Ge1 I2 La1 Y1, ultrathin sheet by LDA (VWN) -> hole mass (harmonic mean over directions) 0.489 m_e
platinous sulfide (No. 131), +1% (100) biaxial strain by DFT (PBEsol) -> energy relative to the unstrained cell 3.380 meV/atom, mean in-plane stress, positive in tension 2.965 GPa
La1 Pd2 (No. 191), +2% (0001) biaxial strain by PET-OMat-S (machine-learned potential) -> volume 23.1 Å³/atom
Hg2 Ta1 (No. 65) by DFT (PBE) -> density of states within about 0.2 eV of the Fermi level 0.435 states/eV per atom
C3 Ta2 Zr1 (No. 12) by r2SCAN+SOC -> density of states within about 0.4 eV of the Fermi level 0.271 states/eV per atom
Mo2 Nb1 P4 Ta1 (No. 44), -0.8% (100) biaxial strain by DFT (PBE) -> lattice constant a 3.304 Å, lattice constant b 12.97 Å, lattice constant c 5.635 Å, density 8.111 g/cm³, mean distance to the nearest neighbour 2.473 Å, shortest distance from Mo to its first shell of neighbours 2.457 Å
C1 O1 V2 (No. 123), keeping the V2CN lattice by RPBE -> magnetic moment 0.18 μB/atom
Ag1 Cu2 Ga1 (No. 123), +1% (001) biaxial strain by r2SCAN meta-GGA (remark: doubtful) -> energy relative to the unstrained cell 0.710 meV/atom
In1 N3 Y2 (No. 164), external pressure of 10 GPa by PET-OMat-S (machine-learned potential) -> shear modulus (Hill average) 106.2 GPa, Young's modulus (Hill average) 269.0 GPa, elastic constant C11 350.8 GPa, elastic constant C12 123.5 GPa, elastic constant C13 115.0 GPa, elastic constant C33 321.2 GPa
Ga2 Se1 Te1 (No. 187), external pressure of 3 GPa by r2SCAN+D3(BJ) -> lowest optical phonon at the zone centre (negative if imaginary) 29.69 cm⁻¹
MgZnO2 (P3m1) by HSE06 hybrid DFT -> theoretical band gap 3.01 eV [measured: MgZnO2 (alloy, P63mc): band gap 4.5 eV (film)]
Cd1 Pb2 (No. 139), keeping the Pb2In lattice by DFT (PBE) (remark: doubtful) -> density of states within about 0.2 eV of the Fermi level 0.541 states/eV per atom